Simulation summary

Compound	Symmetry	System	Functional	Remark	Result	observed
orthorhombic Ag1 Cd4 Cu7	Amm2, No. 38	-	PBE	-	atomic volume 16 Å^3/atom	-
alpha-NaFeO2-type KBiS2(11-20)	-	t_film = 4.2 Å	HSE06@PBE	-	calculated E_gap 3.1 eV	bulk KBiS2 (R-3m): band gap 1.55 eV (powder, diffuse reflectance)
SrCaF4	R-3m	(11-20) surface, 4.0 Å film	HSE06@PBE	-	calculated direct band gap 7.908 eV	-
Cr5P4I4	P3m1	-	LDA	-	DOS near EF (about ±0.4 eV) 0.333 states/eV per atom; spin polarization P close to the Fermi level 41.40 %; maximum site-projected spin moment 3.049 μB	-
orthorhombic Al6 Ca2 O13 Sr2	Fmm2, No. 42	-	PBEsol	-	calculated density 2.923 g/cc; nearest-neighbor distance averaged over all atoms 1.880 angstrom; lattice constant a 12.51 angstrom; b-axis lattice constant 12.72 angstrom; cell length c 8.935 angstrom; mean Ca–neighbor distance (4 nearest neighbors) 2.285 angstrom	-
trigonal ordered HfS0.5SeTe0.5	P3m1, No. 156	neutral Va_Se defect (site 1 of 2), 24-atom supercell, elemental reference states	PBE+D3(BJ)	-	formation energy E_f 3.9 eV	-
cubic Co(110)	Fm-3m, No. 225	t_film = 4.9 Å	LDA	-	DOS near EF (about ±0.2 eV) 1.240 states/eV per atom; spin polarization P close to the Fermi level -69.51 %; maximum site-projected spin moment 1.798 μB	-
monoclinic ordered In0.2Ga0.6Al0.2As(010)	Cm, No. 8	t_film = 4.1 Å	PBE	-	nearest-neighbor distance averaged over all atoms 2.457 angstrom; slab thickness d between the centres of the outermost atoms 2.840 angstrom; shortest interatomic distance d_min 2.427 angstrom	-
NaCl-type NdO(001)	-	t_film = 5.0 Å	PBEsol	doubtful: it includes the strain energy of another functional's geometry	E_surf 1.2 J/m^2	-
triclinic ordered GaSb0.4P0.4As0.2	P1, No. 1	-	rSCAN	doubtful: it includes the strain energy of another functional's geometry	excess enthalpy over a mechanical mixture of I-4 Ga5P4As and I-4 Ga5Sb4As 26.88 meV/atom	-
rhombohedral Cl3 Cs2 F3 Tl2	R3m, No. 160	Si_Tl defect (site 1 of 2), substituted fraction x = 1/6	PBE	-	net spin magnetization integrated over the cell 1 μB; maximum site-projected spin moment 0.217 μB	-
monoclinic ordered PdPtGe0.5Si1.5	Pm, No. 6	-	WC	doubtful: it includes the strain energy of another functional's geometry	heat of formation -0.6 eV per atom	-
HT-clinoenstatite MgSiO3(001)	-	t_film = 7.4 Å	PBE+D3	-	ionisation energy 6.0 eV	-
monoclinic As1 C2 Mn2 Na6 O14 P1	Pm, No. 6	-	HSE06	doubtful: it includes the strain energy of another functional's geometry	excess enthalpy over a mechanical mixture of P21/m Na3MnCPO7 and P21/m Na3MnCAsO7 1.852 meV/atom	-
orthorhombic B2 Co2 Y1	Fmmm, No. 69	-	MACE-MPA-0 (machine-learned potential)	-	atomic volume 12 Å^3/atom	B2 Co2 Y1 (I4/mmm): volume 11.84 Å³/atom (diffraction)
CuNiRh4S8	F-43m	-	PBE	-	excess enthalpy over a mechanical mixture of Fd-3m CuRh2S4 and Fd-3m NiRh2S4 6.347 meV/atom	-
cubic Cr1 Si1(001)	P213, No. 198	t_film = 11.4 Å	LDA	doubtful	electron work function 4.5 eV	Cr1 Si1 (P213): work function 3.47 eV (298 K)
trigonal YOF(0001)	-	t_film = 6.3 Å	PBEsol	-	ionisation energy 6.4 eV	-
hexagonal N2 Nb1 Zr1	P-6m2, No. 187	-	PBE	-	DOS near EF (about ±0.4 eV) 0.372 states/eV per atom	-
tetragonal Ni1 Pt1 Si2 Ti2	P-4m2, No. 115	-	PBE	-	electron effective mass m* 1.04 mₑ	-
open-framework Si (Si24)	-	(001) slab, 12.8 Å slab, dangling bonds saturated with H	PBE	-	ionisation energy 4.4 eV	-
trigonal Cd2 In2 O5	P-3m1, No. 164	-	PBE+D4	-	calculated E_gap 0.4 eV	-
monoclinic S6 Sn2 Zr1	C2/m, No. 12	free-standing 2D crystal, 2L	HSE06@PBE	-	conduction band minimum below the vacuum level 5.3 eV	-
wurtzite AlAs(11-20)	P63mc, No. 186	t_film = 10.0 Å	r2SCAN	-	ionisation energy 5.7 eV	AlAs (F-43m): ionisation energy 6 eV